{"compound": "tetragonal La₃Mg₄Y", "space_group": "P4/mmm", "system": "on the lattice of Sr3Mg4Y", "method": "SevenNet-l3i5 (machine-learned potential)", "B_0 [GPa]": 25}
{"compound": "mu-Co₇Nb₆", "method": "PET-OMat-S (machine-learned potential)", "volume [Å^3/atom]": 13.8}
{"compound": "C4H12I2CuN20", "space_group": "P4nc", "method": "HSE06+D3(BJ)", "formation energy [eV atom⁻¹]": -0.01}
{"compound": "rhombohedral H₄SrTi", "space_group": "R-3m", "system": "at 6 GPa", "method": "DFT-HSE06", "remark": "without LO-TO splitting", "top zone-centre optical mode [cm^-1]": 1647}
{"compound": "triclinic CGe₄SiSn₄", "space_group": "P1", "system": "at 4 GPa", "method": "DFT-r2SCAN", "theoretical VBM–CBM gap [eV]": 0.42}
{"compound": "tetragonal Co₄Fe₃Si", "space_group": "I4/mmm", "method": "PET-OMat-S (machine-learned potential)", "remark": "without LO-TO splitting", "top zone-centre optical mode [cm^-1]": 320}
{"compound": "rhombohedral Al₇As₃P₄", "space_group": "R3m", "method": "SevenNet-l3i5 (machine-learned potential)", "remark": "without LO-TO splitting", "top zone-centre optical mode [cm^-1]": 427}
{"compound": "CaGaF5", "space_group": "Immm", "method": "MACE-MPA-0 (machine-learned potential)", "remark": "without LO-TO splitting", "top zone-centre optical mode [cm^-1]": 537}
{"compound": "hexagonal CuSb₃Sr₂Zn₂", "space_group": "P6₃/mmc", "system": "at 1 GPa", "method": "GAM", "volume [Å^3/atom]": 28.1}
{"compound": "trigonal AlAs₂In₂Sb", "space_group": "P-3m1", "system": "on the lattice of In2AlP2Sb", "method": "DFT-HSE06", "theoretical VBM–CBM gap [eV]": 0.00}
{"compound": "tetragonal FSeSm", "space_group": "P4/nmm", "method": "SevenNet-l3i5 (machine-learned potential)", "shear modulus (VRH average) [GPa]": 41.18, "E_Hill [GPa]": 107.9, "c11 [GPa]": 152.2, "c12 [GPa]": 76.68, "c13 [GPa]": 71.02, "c33 [GPa]": 118.5}
{"compound": "trigonal Al₂C₄Ti₃W₃", "space_group": "P3m1", "system": "+1.6% uniaxial strain along [0001], other dimensions held", "method": "LAK", "DOS within ~0.4 eV of E_F [states/eV per atom]": 0.377}
{"compound": "tetragonal Co₃In₂", "space_group": "P4/mmm", "method": "DFT-PBEsol", "remark": "doubtful", "DOS within ~0.2 eV of E_F [states/eV per atom]": 0.890, "near-E_F spin polarization [%]": -36.08}
{"compound": "trigonal HfMg₄O₈Si", "space_group": "P3m1", "method": "DFT-HSE06", "volume [Å^3/atom]": 11.3}
{"compound": "tetragonal NbTa₇", "space_group": "P4/mmm", "method": "MACE-MPA-0 (machine-learned potential)", "shear modulus (VRH average) [GPa]": 32.37, "E_Hill [GPa]": 92.05, "c11 [GPa]": 238.9, "c12 [GPa]": 175.3, "c13 [GPa]": 173.8, "c33 [GPa]": 237.9}
{"compound": "1T-hafnium diselenide", "system": "+2.25% shear strain between [11-20] and [1-100]", "measured": "unstrained HfSe2 (P-3m1): band gap 1.1 eV", "method": "DFT (LDA)", "theoretical VBM–CBM gap [eV]": 0.18}
{"compound": "monoclinic Co₆FeGa₃", "space_group": "P2₁/m", "method": "DFT-r2SCAN", "DOS within ~0.4 eV of E_F [states/eV per atom]": 0.486, "near-E_F spin polarization [%]": -30.56, "maximum local spin moment [μ_B]": 3.057}
{"compound": "SrLa2S2F4", "space_group": "I4/mmm", "method": "DFT-PBEsol", "B_0 [GPa]": 93}
{"compound": "tetragonal Ga₂InSe₄", "space_group": "P-42m", "system": "+1.2% biaxial strain in the (100) plane", "method": "DFT (LDA)", "DOS within ~0.2 eV of E_F [states/eV per atom]": 0.319}
{"compound": "monoclinic GaO₅SrTa", "space_group": "C2/c", "system": "-1.5% uniaxial strain along [010]", "method": "DFT-r2SCAN", "theoretical VBM–CBM gap [eV]": 4.14}
{"compound": "vacancy-ordered double perovskite cesium hexachloroplatinate", "space_group": "Fm-3m", "measured": "optical gap 2.16 eV (powder)", "method": "vdW-DF3-opt1", "theoretical E_g^dir [eV]": 1.732}
{"compound": "tetragonal MnNi₄V₅", "space_group": "P4/mmm", "method": "DFT-r2SCAN", "remark": "doubtful", "volume [Å^3/atom]": 11.9}
{"compound": "CaSrCrSnO6", "space_group": "F-43m", "method": "GAM", "volume [Å^3/atom]": 12.6}
{"compound": "trigonal CdPbSe₃Zn", "space_group": "P3m1", "method": "DFT-HSE06", "theoretical VBM–CBM gap [eV]": 1.72}